Calculated properties

crystal & space group & system & method & remark & result & measured \\
\hline
AlB$_{5}$N$_{6}$ & P$\bar{6}$m2 & - & PBE+D3(BJ) & doubtful & c lattice constant 20.22 Å & - \\
Mg2SnSiO6 & R3 & +0.75% biaxial strain in the (10-10) plane & DFT-PBE & - & c lattice constant 13.88 Å; ρ 4.653 g/cc; average nearest-neighbor distance 1.901 Å; smallest first-neighbour distance of magnesium 2.022 Å; largest Mg–ligand distance in the first coordination shell 2.285 Å; strain component in the direction normal to (10$\bar{1}$0) -0.442 % & - \\
Ga7Te10 & R32 & -2.4% uniaxial strain along [1-100] & DFT-r2SCAN & - & c lattice constant 18.09 Å; ρ 5.373 g/cc; average nearest-neighbor distance 2.602 Å; smallest first-neighbour distance of tellurium 2.561 Å; largest Te–ligand distance in the first coordination shell 2.687 Å; average transverse strain 0.470 % & unstrained Ga7Te10 (R32): a = 14.323, c = 17.855 Å (diffraction) \\
Lu3CuS3Te2 & P-62m & +1.5% biaxial strain in the (10-10) plane & DFT-PBE & - & c lattice constant 4.365 Å; ρ 4.710 g/cc; average nearest-neighbor distance 2.487 Å; smallest first-neighbour distance of tellurium 2.940 Å; largest Te–ligand distance in the first coordination shell 2.956 Å; strain component in the direction normal to (10$\bar{1}$0) -1.863 % & - \\
ordered Ba$_{0.5}$Sr$_{0.5}$F$_{2}$ & P4/mmm & under biaxial strain of -1% in the (100) plane & DFT-PBE & - & c lattice constant 6.046 Å; ρ 4.523 g/cc; average nearest-neighbor distance 2.582 Å; smallest first-neighbour distance of barium 2.660 Å; largest Ba–ligand distance in the first coordination shell 2.680 Å; strain component in the direction normal to (100) 0.847 % & - \\
Li$_{2}$HgSi$_{2}$O$_{6}$ & R$\bar{3}$ & - & DFT-PBE & doubtful & c lattice constant 17.87 Å & - \\
RhCo$_{2}$Pt$_{3}$ & P4/mmm & ε_[100] = +0.5%, uniaxial & DFT-PBE & - & c lattice constant 11.35 Å; ρ 15.94 g/cc; average nearest-neighbor distance 2.659 Å; smallest first-neighbour distance of platinum 2.642 Å; largest Pt–ligand distance in the first coordination shell 2.782 Å; average transverse strain -0.144 % & - \\
LaCeBr$_{6}$ & P$\bar{6}$ & ε_[11$\bar{2}$0] = -2%, uniaxial & DFT-PBE & - & c lattice constant 4.475 Å; ρ 4.960 g/cc; average nearest-neighbor distance 3.087 Å; smallest first-neighbour distance of bromine 3.072 Å; largest Br–ligand distance in the first coordination shell 3.735 Å; average transverse strain 0.507 % & - \\